First-principles data

| crystal | symmetry | system | theory | remark | calculated band gap [eV] | experiment |
|---|---|---|---|---|---|---|
| MgLaNi₂Ge₂ | P-3m1 | - | r²SCAN | - | 0.00 | - |
| ZnSnO₃ | C2/m | - | mBEEF | - | 1.55 | ZnSnO3 (phase not stated): band gap 3.5 eV (1e+20 carriers per cm³) |
| rhombohedral Bi₂Te₃ | - | - | HSE06+D3(BJ) | - | 0.85 | band gap 0.15 eV (rhombohedral tetradymite, spectroscopy) |
| MgZn₂In₂O₆ | R3m | - | HSE | - | 2.64 | - |
| Nb₃N₅ | Cmcm | - | PBE0+SOC | - | 2.44 | - |
| Cd₂Hg₂SSeTe₂ | Cmm2 | - | PBEsol+D3(BJ) | - | 0.00 | - |
| InScO₃ | P6₃/mmc | lattice fixed to that of InGaO₃ | HSE | - | 4.63 | - |
| Si₅Sn | P3m1 | - | LAK | - | 0.56 | - |
| GeIBr₂ | C2/m | at a pressure of 6 GPa | LDA | - | 1.58 | - |
| AgAuAl₂O₄ | P-6m2 | - | ωB97X | - | 6.45 | - |
| TiSn₂Se₆ | C2/m | uniaxial ε_[010] = -3.6%, ε_⊥ = 0 | rVV10 | - | 0.00 | - |
| Pd2In2Sn | P-3m1 | - | HSE | - | 0.00 | - |
| Ca2H2O2ClBr | P3m1 | - | r2SCAN+rVV10 | - | 4.97 | - |
| CdSiAsP | I212121 | - | DD-r2SCANH | - | 1.94 | - |
| CsGaPH | P3m1 | - | HSE | - | 2.33 | - |
| PbSe₂ | I4/mcm | - | revTPSS | - | 0.00 | - |
| Pt4Ta3Nb | I4/mmm | - | HSE | - | 0.00 | - |
| ZrGeSb | P4/nmm | under uniaxial strain of +1% in the [001] direction | LDA | - | 0.00 | - |
| ScBr3 | Pm-3m | - | HSE | - | 3.02 | ScBr3 (R-3): optical gap 3.5 eV (p to d band edge, approximate, optical absorption) |
| Li₂ZnSiTe₄ | I-42m | - | HSE | - | 1.84 | - |
| KH2N | P21/m | - | TPSSh | - | 3.45 | - |
| NbB₂ | I4₁/amd | - | optB88-vdW | - | 0.00 | NbB2 (AlB2 type, P6/mmm): band gap 0 eV (a metal, no gap) |
| MnP-type PdSi | Pnma | - | MS0 | - | 0.00 | band gap 0 eV (B31, a metal, no gap) |
| Ga₃In₂P₄Sb | Imm2 | lattice fixed to that of Ga₃In₂As₄Sb | HSE | - | 0.31 | - |
| SrZn4Si3 | P4/mmm | on the lattice of CaZn4Si3 | HSE | - | 0.00 | - |
| BaPd₂Sn₂ | P-1 | - | HSE | doubtful | 0.00 | - |
| CaZrIr₂ | P4/mmm | biaxial ε_∥ = -1.5%, (001) plane | HSE | - | 0.00 | - |
| CuSnSb | Pmn2₁ | - | LDA | - | 0.00 | - |
| Ti₂Ir₂NiCuAl₂ | P-4m2 | - | GGA-PBEsol | - | 0.00 | - |
| Cs₄Na₄PoTe₃ | I4mm | - | r2SCAN+rVV10 | - | 2.40 | - |
| BC8 Si | - | biaxial ε_∥ = -0.8%, (001) plane | HSE | - | 0.00 | unstrained Si (Ia-3): band gap 0.03 eV (far-infrared transmission) |
| Rh₃Cu₆InSn₂ | C2/m | shear strain of +1.5% between the [010] and [100] directions | HSE | - | 0.00 | - |